Computed values

crystal  symmetry  system  functional  remark  result  experiment
Ta₅CoSi₂  #115  -  PBEsol  -  DOS within ~0.2 eV of E_F 0.668 states/eV per atom; G_H 86.03 GPa; VRH-averaged elastic modulus E 227.7 GPa; single-crystal elastic constant C11 382.0 GPa; single-crystal elastic constant C12 128.1 GPa; single-crystal elastic constant C13 117.2 GPa  -
Ca₂IrO₄  #139  -  WC  -  DOS within ~0.2 eV of E_F 0.511 states/eV per atom  -
CaEuFe₄Si₄  #65  (010) in-plane biaxial strain of -2%  SCAN+rVV10  doubtful: the average over energy may be far from the value at the Fermi level itself, and can even change the other way  DOS within ~0.2 eV of E_F 0.915 states/eV per atom  -
manganese aluminium boride MAB phase  #65  (100) in-plane biaxial strain of -1.2%  HISS  -  DOS within ~0.2 eV of E_F 0.170 states/eV per atom; spin polarisation in the vicinity of the Fermi level -9.56 %; largest on-site spin moment 0.871 Bohr magnetons  unstrained Mn2AlB2 (Cmmm): ordered moment = 0.71 μB (for Mn, at 1.6 K, by neutron diffraction)